DD-r2SCANH+SOC run on NaLi2F3 in Immm finished: computed direct band gap = 13.54 eV
HSE06 hybrid DFT run on Sr2AuAs in Fm-3m, lattice parameters set to Ba2AuAs values finished: computed direct band gap = 0.845 eV
DD-RSH-CAM run on ordered ZnS0.5Se0.5 in P-4m2 finished: computed direct band gap = 3.417 eV
mBJ run on gamma-TeO2 in P212121 finished: computed direct band gap = 4.161 eV; vs experiment: TeO2 (alpha-TeO2 (paratellurite), P41212): smallest direct gap 3.79 eV (powder, diffuse reflectance spectroscopy)
HSE06 hybrid DFT run on Rb2LiIrI6 in P-3m1 finished: computed direct band gap = 2.828 eV
TASK run on Sn2HfGeN4 in Cm, +3% uniaxial strain along [010] finished: computed direct band gap = 2.469 eV
revPBE0 run on GaS in R-3m, -3% uniaxial strain along [11-20], other dimensions held finished: computed direct band gap = 3.731 eV; vs experiment: GaS (3-layer polytype, R-3m): band gap 2.55 eV (film, room-temperature photoluminescence)
HISS run on ordered In0.8Al0.2As0.8Sb0.2 in R3m, [1-100], [11-20] shear strain component = +0.75% finished: computed direct band gap = 0.907 eV, strain energy = 0.185 meV per atom, shearing stress (τ) = 0.282 GPa
HSEsol run on gamma′-GaSe finished: computed direct band gap = 1.631 eV; vs experiment: GaSe (mixed γ-ε): smallest direct gap 2.13 eV (single crystal, 1.5 K, at zone centre, mixed γ-ε stacking, exciton series fit)
DFT (PBEsol) run on TiSi3O8 in P-4, lattice parameters set to GeSi3O8 values finished: computed direct band gap = 4.646 eV
TM run on GeSc2Se4 in R3m (remark: doubtful: the gap is so narrow that the bands may be crossed or inverted) finished: computed direct band gap = 0.852 eV
HSE06 hybrid DFT run on KGaTe2 in I-42d finished: computed direct band gap = 2.182 eV
PBE0 run on GeS2 in Fdd2, +3% shear strain between [001] and [010] finished: computed direct band gap = 4.395 eV
AM05 run on Pb2ZnSSe2 in Imm2 finished: computed direct band gap = 1.185 eV
SCAN0 run on MgAl2O4 spinel in Fd-3m finished: computed direct band gap = 8.414 eV
HSE06 hybrid DFT run on Mg3Al3Sb3SO2 in Cm, lattice parameters set to Cd3Al3Sb3SO2 values finished: computed direct band gap = 0.479 eV
HSE06 hybrid DFT run on CdIn4P4S in R3m finished: computed direct band gap = 1.287 eV
HSE06 hybrid DFT run on Cs2AgI in R3m finished: computed direct band gap = 2.293 eV
DFT (PBEsol) run on K3TeF in Pm-3m finished: computed direct band gap = 2.452 eV
GW (G0W0@r2SCAN) run on ordered MgS0.5Se0.5 in I-42d finished: computed direct band gap = 4.817 eV
DD-PBE0 run on ordered MgSn0.5Ge0.5S3 in R3 finished: computed direct band gap = 2.074 eV
r2SCAN meta-GGA run on Sc3InAl2N6 in P-3m1 finished: computed direct band gap = 2.445 eV
DFT (PBEsol) run on HfPb2SiO8 in I-4m2, lattice parameters set to HfSn2SiO8 values finished: computed direct band gap = 1.725 eV
HSEsol run on Cu2SiS2Te in Imm2, under an applied pressure of 4 GPa finished: computed direct band gap = 1.917 eV